Simulation summary

rev-vdW-DF2 predicts that trigonal TlCdO2Cl [P-3m1] has an energy of formation of -0.92 eV/atom. DFT-r2SCAN gives Li2Bi2Ta2O9 [Pbam] an energy of formation of -2.24 eV/atom. DFT-r2SCAN predicts that GdOs2CP [Cmcm] has an energy of formation of -0.56 eV/atom. DFT-r2SCAN gives orthorhombic LaReC2 [Pnma] an energy of formation of -0.08 eV/atom. r²SCAN+U predicts that tetragonal ZnCrO4 [I-4] has an energy of formation of -1.64 eV/atom. DFT-r2SCAN gives monoclinic Na2MnSnS4 [P2/m] an energy of formation of -1.03 eV/atom. r²SCAN+rVV10 gives Tl2HgTe4 [I-4] an energy of formation of -0.13 eV/atom. DFT-r2SCAN gives orthorhombic PtGaAl [Cmm2] an energy of formation of -0.77 eV/atom. Measurements on BiSeI (Pnma) find a formation enthalpy of -102.7 kJ/mol (powder, 298 K, EMF of concentration cells). r²SCAN+D4 gives orthorhombic BiSeI [Pnma] an energy of formation of -0.49 eV/atom. DFT-r2SCAN predicts that Ba3Er4O9 [R32] has an energy of formation of -3.53 eV/atom. r²SCAN+U+rVV10 predicts that trigonal CrWCl6 [P-31m] has an energy of formation of -1.21 eV/atom. DFT-PBE predicts that hexagonal KZn4Sb3 [P-6m2] has an energy of formation of -0.16 eV/atom. DFT-HSE06 predicts that RuP3 [P-1] has an energy of formation of -0.71 eV/atom. r²SCAN+rVV10 predicts that K3LaBi2 [P21/m] has an energy of formation of -0.66 eV/atom. r²SCAN+U gives cubic Ba2MnRhO6 [Fm-3m] an energy of formation of -2.14 eV/atom. DFT-PBEsol gives orthorhombic Ba4SrCdBi4 [I222] an energy of formation of -0.82 eV/atom. r²SCAN+rVV10 gives SrPtSb-type BaPtAs an energy of formation of -1.12 eV/atom. DFT-r2SCAN gives tetragonal RbCaRh4SiP3 [I4/mmm] an energy of formation of -0.93 eV/atom. HSE06+D3 gives rhombohedral Mn2CrHf2N5 [R3m] an energy of formation of -1.19 eV/atom. DFT-PBE gives orthorhombic Sr2SnS4 [Ama2] an energy of formation of -1.41 eV/atom. DFT-PBE predicts that NaSrSb [Pnma] has an energy of formation of -0.84 eV/atom. DFT-PBE gives tetragonal Hf3Ga9Ge2 [P4/mmm] an energy of formation of -0.26 eV/atom. r²SCAN+rVV10 gives K3BP2 [I4/mmm] an energy of formation of -0.44 eV/atom. r²SCAN+rVV10 gives tetragonal MnNi4Be2Bi [P4/nmm] an energy of formation of -0.26 eV/atom. DFT-r2SCAN gives orthorhombic Sc2Ti2Fe2P3 [Amm2] an energy of formation of -1.04 eV/atom. r²SCAN+rVV10 predicts that monoclinic CrPSe3 [C2/m] has an energy of formation of -0.40 eV/atom. r²SCAN+U gives Mn2MoO4 [P4122] an energy of formation of -2.00 eV/atom. DFT-r2SCAN predicts that cubic ThMn2 [Fd-3m] has an energy of formation of -0.02 eV/atom. r²SCAN+rVV10 predicts that trigonal Sr2SnTe3 [P-3m1] has an energy of formation of -1.41 eV/atom. DFT-HSE06 predicts that LiBiO2 [C2/c] has an energy of formation of -1.43 eV/atom. r²SCAN+rVV10 gives Cs2CuInCl6 [P63mc] an energy of formation of -1.72 eV/atom. r²SCAN+rVV10 predicts that monoclinic RhTe3 [P21/c] has an energy of formation of -0.34 eV/atom.